Crystal, Symmetry, System, experiment, Method, Remark, Result
Sr2LaNbO6, C2/m, -, -, sX-LDA, -, calculated smallest direct gap 4.735 eV
Cs3NaTe4, Immm, +0.8% uniaxial strain along [001], -, B1WC, -, calculated smallest direct gap 1.669 eV
C8H20AuF6N4P, C2/m, -, -, HSE06+D3, "doubtful: the k-points may have missed a band edge, or a crossing of bands", calculated smallest direct gap 4.853 eV
Mg8SSe7, P3m1, -, -, revPBE0, -, calculated smallest direct gap 4.516 eV
Pb4GeS2Se3, R-3m, -1.5% biaxial strain in the (11-20) plane, -, r2SCAN+rVV10, -, calculated smallest direct gap 0.391 eV
Mg2Cd5O7, Imm2, -, -, HSE06, -, calculated smallest direct gap 1.694 eV
AgLi2InF6, R3, on the lattice of NaLi2InF6, -, HSE06, -, calculated smallest direct gap 4.151 eV
Hf3Si3N8, C2, -, -, HSE06@PBE, -, calculated smallest direct gap 3.077 eV
WMoS2Te2, P-3m1, -, -, r2SCAN+D3(BJ), doubtful: the gap is so narrow that the bands may be crossed or inverted, calculated smallest direct gap 0.255 eV
SnO2, Fd-3m, -, SnO2 (P42/mnm): band gap 3.5 eV (n-type electrode), PBEsol, -, calculated smallest direct gap 1.928 eV
TeO3, P6322, -, -, r2SCAN50, -, calculated smallest direct gap 5.270 eV; median energy of the optical transitions 13.85 eV
Ga5P3As2, C2, +3.38% shear strain between [010] and [001], "GaP0.6As0.4 (alloy, F-43m): smallest direct gap 2.16 eV (polycrystal, 1e+17 carriers per cm³, 300 K, electroreflectance)", HSE06, -, calculated smallest direct gap 1.981 eV; energy relative to the unstrained cell 5.095 meV/atom; shear stress 2.262 GPa
Au2CdSiS4, I-42m, -, -, LC-ωPBE, -, calculated smallest direct gap 5.973 eV
C18H12F4, P-1, +2% uniaxial strain along [010], -, Hartree-Fock, -, calculated smallest direct gap 7.746 eV
Cu2TiSe2Te, Imm2, -, -, LDA, -, calculated smallest direct gap 0.572 eV
KBe2BO3F2, R-3c, +2.25% shear strain between [11-20] and [0001], unstrained KBe2BO3F2 (R32): optical gap 8.43 eV (UV absorption edge), PBEsol, -, calculated smallest direct gap 6.144 eV
In3BP2As2, Cmm2, -, -, GW (G₀W₀@HSE06), -, calculated smallest direct gap 1.236 eV
Pb3Cd2S5, I4/mmm, +0.75% biaxial strain in the (100) plane, -, HSE06, -, "calculated smallest direct gap 1.215 eV; hole mass (harmonic mean over directions) 0.253 m_e; energy relative to the unstrained cell 0.932 meV/atom; mean in-plane stress, positive in tension 0.813 GPa"
orthorhombic antiperovskite Sr3SiO, -, +2.25% shear strain between [010] and [001], "Sr3SiO (Pnma): optical gap 0.84 eV (from a Tauc plot for a direct gap, at room temperature, by diffuse reflectance, on a pressed powder)", r²SCAN, -, calculated smallest direct gap 0.585 eV
Ge4Se3Te, Pm, -, -, GW (G₀W₀@r2SCAN), -, calculated smallest direct gap 1.264 eV
anti-K2NiF4-type Ca4Bi2O, -, -, -, TPSSh, -, calculated smallest direct gap 1.702 eV
Cs2SiF6, Fm-3m, -, -, GW (G₀W₀@r2SCAN), -, calculated smallest direct gap 11.18 eV
Pb2SnSSe2, P-3m1, -, -, HSE06, -, calculated smallest direct gap 0.440 eV
BaSrZr2O6, R3m, at 5 GPa, -, HSE06, -, calculated smallest direct gap 4.926 eV